DFT results

HISS gives Rh4 Ru2 Sc3 Zr3 [I4/mmm, No. 139] a V/N of 16.9 Å3/atom.
OFR2 predicts that Al1 Au1 [P213, No. 198] has a near-Fermi-level density of states (DOS, window half-width ≈ 0.2 eV) of 0.182 states/eV per atom.
HSE06 gives strontium zinc oxysulfide [P63mc, No. 186] (at the lattice parameters of BaZnOS) a calculated smallest direct gap of 3.298 eV.
PBEsol predicts that Cu1 Nb1 Rh2 [P4/mmm, No. 123] (remark: without LO-TO splitting) has a highest phonon wavenumber at q = 0 (without LO–TO splitting) of 232 cm⁻¹.
r2SCAN predicts that C3 Nb1 Ta2 [P4/nmm, No. 129] has a cell parameter a of 3.160 Å, a cell length c of 13.42 Å, a ρ of 12.16 g cm⁻³ and a mean nearest-neighbor separation of 2.213 Å.
r2SCAN predicts that Fe6ZnSi [P4/mmm] (remark: without LO-TO splitting) has a highest phonon wavenumber at q = 0 (without LO–TO splitting) of 340 cm⁻¹.
HSE06 predicts that Cs1 La1 S1 Se1 [R3m, No. 160] has a calculated smallest direct gap of 3.416 eV and a hole effective mass (harmonic mean over directions) of 0.711 m_0.
PBEsol predicts that Ir1 Rh7 [Fm-3m, No. 225] (remark: without LO-TO splitting) has a highest phonon wavenumber at q = 0 (without LO–TO splitting) of 248 cm⁻¹.
HISS+SOC predicts that As1 Ga1 In1 Sb1 [P4mm, No. 99] has a calculated bandgap energy of 0.00 eV.
When Mg1 O3 Zn2 (alloy, P63mc) is measured, the band gap is 3.99 eV (film, optical transmission). LDA gives Mg1 O3 Zn2 [P3m1, No. 156] (under biaxial strain of +1% in the (0001) plane) a calculated smallest direct gap of 1.299 eV.
When P1 V1 Zr1 (Pnma) is measured, the volume is 15.39 Å³/atom (diffraction). PBEsol gives P1 V1 Zr1 [P-62m, No. 189] a V/N of 15.0 Å3/atom.
B3LYP gives Hf1 S1 Se7 Sn3 [P3m1, No. 156] a calculated smallest direct gap of 2.092 eV.